Simulation summary

Q: What does DFT-PBEsol give for ordered Sn0.75Si0.25 (Fmm2, #42)?
A: The isotropic shear modulus μ (Hill approximation) is 19.93 GPa and the VRH-averaged elastic modulus E is 51.35 GPa.

Q: What does SevenNet-0 (machine-learned potential) give for Ag4 Li4 O3 S1 (Imm2, #44)?
A: The isotropic shear modulus μ (Hill approximation) is 10.41 GPa, the VRH-averaged elastic modulus E is 29.16 GPa, the highest Gamma-point phonon wavenumber of the calculated cell is 555.4 cm-1, the mixing energy relative to LiAgO and LiAgS in the I4/mmm structure is 52.18 meV atom⁻¹, the Poisson's ratio (Voigt–Reuss–Hill average) is 0.400 and the longitudinal wave velocity of the polycrystalline aggregate is 3.684 km s⁻¹.

Task: estimate the MACE-MPA-0 (machine-learned potential) result for YTaO4 (yttrium tantalate) (P2_1, #4).
Answer: isotropic shear modulus μ (Hill approximation) 76.66 GPa, VRH-averaged elastic modulus E 197.9 GPa, highest Gamma-point phonon wavenumber of the calculated cell 761.5 cm-1, Poisson's ratio (Voigt–Reuss–Hill average) 0.290, longitudinal wave velocity of the polycrystalline aggregate 5.879 km s⁻¹ and transverse sound velocity vt of the polycrystalline aggregate 3.195 km s⁻¹
Experimentally, YTaO4 (P2/c) has a Young's modulus of 182 GPa (film, nanoindentation).

Task: estimate the SevenNet-0 (machine-learned potential) result for Mn1 Ni1 O4 Ti1 (Imma, #74) (remark: not the ground state).
Answer: isotropic shear modulus μ (Hill approximation) 50.20 GPa, VRH-averaged elastic modulus E 135.7 GPa, highest Gamma-point phonon wavenumber of the calculated cell 710.9 cm-1, mixing energy relative to Ni2TiO4 and Mn2TiO4 in the Fd-3m structure 7.367 meV atom⁻¹, Poisson's ratio (Voigt–Reuss–Hill average) 0.351 and longitudinal wave velocity of the polycrystalline aggregate 6.798 km s⁻¹

Task: estimate the PBE+D3(BJ) result for Nb1 S3 Se1 W1 (P3m1, #156).
Answer: isotropic shear modulus μ (Hill approximation) 36.78 GPa, VRH-averaged elastic modulus E 91.64 GPa, C11 203.3 GPa, C12 52.29 GPa, C13 9.92 GPa and C33 72.60 GPa

Task: estimate the MACE-MPA-0 (machine-learned potential) result for ordered Sr0.5Ca0.5MgO4 (P-1, #2).
Answer: isotropic shear modulus μ (Hill approximation) 38.76 GPa, VRH-averaged elastic modulus E 103.8 GPa, highest Gamma-point phonon wavenumber of the calculated cell 849.7 cm-1, mixing energy relative to CaMgO4 and SrMgO4 in the P21/c structure -4.273 meV atom⁻¹, Poisson's ratio (Voigt–Reuss–Hill average) 0.340 and longitudinal wave velocity of the polycrystalline aggregate 6.745 km s⁻¹

Task: estimate the PET-OMat-S (machine-learned potential) result for C2 Hf1 Ta1 (P4/mmm, #123).
Answer: isotropic shear modulus μ (Hill approximation) 193.1 GPa, VRH-averaged elastic modulus E 468.2 GPa, C11 515.8 GPa, C12 181.9 GPa, C13 111.8 GPa and C33 598.1 GPa
As measured, C2 Hf1 Ta1 (alloy, Fm-3m) has a Young's modulus of 523.8 GPa.

Task: estimate the DFT-PBEsol result for MoO3 (Cmcm).
Answer: isotropic shear modulus μ (Hill approximation) 52.15 GPa, VRH-averaged elastic modulus E 135.2 GPa, Poisson's ratio (Voigt–Reuss–Hill average) 0.297, longitudinal wave velocity of the polycrystalline aggregate 6.525 km s⁻¹, transverse sound velocity vt of the polycrystalline aggregate 3.508 km s⁻¹ and Debye temperature from elastic constants 482.7 K
When MoO3 (Pnma) is measured, the Debye temperature is 340 K (calorimetric, specific heat).

Task: estimate the DFT-PBEsol result for Cd1 Se1 Te2 Zn2 (P3m1, #156).
Answer: isotropic shear modulus μ (Hill approximation) 20.18 GPa, VRH-averaged elastic modulus E 53.33 GPa, C11 78.41 GPa, C12 34.08 GPa and C13 32.51 GPa

Task: estimate the DFT-PBEsol result for NbVN2 (Pmm2).
Answer: isotropic shear modulus μ (Hill approximation) 242.0 GPa, VRH-averaged elastic modulus E 586.4 GPa and Poisson's ratio (Voigt–Reuss–Hill average) 0.212

Task: estimate the MACE-MPA-0 (machine-learned potential) result for In2Te5 (diindium pentatelluride) (I4/m, #87).
Answer: isotropic shear modulus μ (Hill approximation) 11.34 GPa, VRH-averaged elastic modulus E 26.26 GPa, C11 24.41 GPa, C12 -1.85 GPa, C13 9.41 GPa and C33 46.52 GPa

Q: What does MACE-MPA-0 (machine-learned potential) give for ordered Cd0.5Hg0.5S0.5Se0.5 (P3m1, #156)?
A: The isotropic shear modulus μ (Hill approximation) is 12.83 GPa, the VRH-averaged elastic modulus E is 35.02 GPa, the C11 is 60.04 GPa, the C12 is 37.16 GPa, the C13 is 29.89 GPa and the C33 is 73.61 GPa.